First-principles data

Formula, Symmetry, Case, Method, Remark, Result, expt.
CuCdInS3, Cm, -, HSE06 hybrid DFT, -, calculated density 4.693 g/cm3; mean nearest-neighbour distance 2.394 Å; unit-cell edge length a 13.31 Å; b 4.018 Å; lattice parameter c 5.651 Å; conventional unit cell angle β 115.1 degrees, -
tetragonal ordered Hg0.2Zn0.8S, I-4m2, -, r2SCAN meta-GGA, -, directionally averaged hole effective mass (harmonic mean) 0.399 m₀, -
tetragonal ordered Ga0.8Al0.2As, I-4m2, -, GFN1-xTB (tight binding), -, average volume per atom 24 A^3/atom, -
monoclinic B3PAsSb, Cm, uniaxial strain ε = -1.6% along [100], DFT (PBEsol), without LO-TO splitting, ω_max(Γ) 782 1/cm, -
B20 NiSi, P213, -, DFT (PBEsol), without LO-TO splitting, ω_max(Γ) 385 1/cm, "NiSi (Pnma): highest zone-centre phonon 398 cm⁻¹ (film, Raman scattering at room temperature)"
δ-AuSn, P63/mmc, "+2.4% biaxial strain in the (0001) plane, other dimensions held", r2SCAN meta-GGA, without LO-TO splitting, ω_max(Γ) 152 1/cm, -
orthorhombic Ir3Cu, Pmmm, -, r2SCAN meta-GGA, without LO-TO splitting, ω_max(Γ) 226 1/cm, -
B20 RuSi, -, uniaxial strain ε = +1% along [110], r2SCAN meta-GGA, without LO-TO splitting, ω_max(Γ) 448 1/cm, -